Computed values

intermetallic Ta2RuRh in Fm-3m, cubic was studied in SCAN, where its computed band gap equals 0.00 eV.
Hf2MoPt in Fm-3m was studied in HSEsol, where its computed band gap equals 0.00 eV.
Co2MoSi3 (cobalt molybdenum silicide) in P-4m2, tetragonal was studied in r²SCAN, where its computed band gap equals 0.00 eV.
K2HSeI in P21/m, monoclinic was studied in TM, where its computed band gap equals 3.28 eV.
Within LDA, CaH2 (calcium hydride) in P42/mnm, tetragonal is found to have a computed band gap of 2.31 eV.
Within HSE06, intermetallic CoNiAl2 in Cm, monoclinic (with the lattice vectors of PtNiAl2) is found to have a computed band gap of 0.00 eV.
Within HISS, Ge6SiC in P3m1, trigonal (+1.5% (0001) biaxial strain, out-of-plane dimension fixed) is found to have a computed band gap of 0.00 eV.
Within HSE06, Sr2Zn4InGaGe2 in Amm2 is found to have a computed band gap of 0.00 eV.
Within r2SCAN+D3(BJ), H2HgNCl in Pmma (-1% uniaxial strain along [010]) is found to have a computed band gap of 3.00 eV.
InCdGaF6 (indium cadmium gallium fluoride) in P312, trigonal ((0001) in-plane biaxial strain of +2.4%) was studied in evGW0@r2SCAN, where its computed band gap equals 5.59 eV.
AlInO2 (aluminum indium oxide) in I4mm, tetragonal (uniaxial [110] strain of -2%) was studied in HSE06, where its computed band gap equals 3.47 eV.
Within HSE06+D3(BJ), Bi3AlS6 (bismuth aluminum sulfide) in R3m, rhombohedral is found to have a computed band gap of 1.58 eV.
ScAg3As2O8 in C2/m, monoclinic was studied in HSE06 (remark: doubtful: two programs disagree under PBEsol), where its computed band gap equals 2.73 eV.
As measured, CuBS2 (I-42d) has a band gap of 3.61 eV (powder, UV-Vis diffuse reflectance). CuBS2 in I-42d, tetragonal was studied in LDA, where its computed band gap equals 1.64 eV.
Within r2SCAN+D3(BJ)-ATM+SOC, InSeI in C2/m, monoclinic is found to have a computed band gap of 1.38 eV.
Sc3C (scandium carbide) in R-3c, rhombohedral was studied in HSE06, where its computed band gap equals 0.00 eV.
Within HSE06, intermetallic ZrMnZn4 in F-43m, cubic is found to have a computed band gap of 0.00 eV.
Within HSE06, MoOBr2I2 in C2/m, monoclinic ((001) in-plane biaxial strain of +0.75%) is found to have a computed band gap of 0.00 eV.
Ti4ZnCoN2 (titanium zinc cobalt nitride) in Amm2, orthorhombic ((010) in-plane biaxial strain of +2.4%) was studied in HISS, where its computed band gap equals 0.00 eV.
Within r2SCANh, MgPbS2 (magnesium lead sulfide) in C2/m, monoclinic is found to have a computed band gap of 1.89 eV.
NaGaGeBrCl5 in P1, triclinic was studied in HSE12s, where its computed band gap equals 3.43 eV.
Within GGA-PBEsol, ZrSn3S8 (zirconium tin sulfide) in R-3m, rhombohedral is found to have a computed band gap of 0.55 eV.
stannite-type Cu2CdSnTe4 was studied in HSE06, where its computed band gap equals 0.65 eV.
Within N12, LuYTa2O8 (lutetium yttrium tantalum oxide) in P2, monoclinic is found to have a computed band gap of 4.08 eV.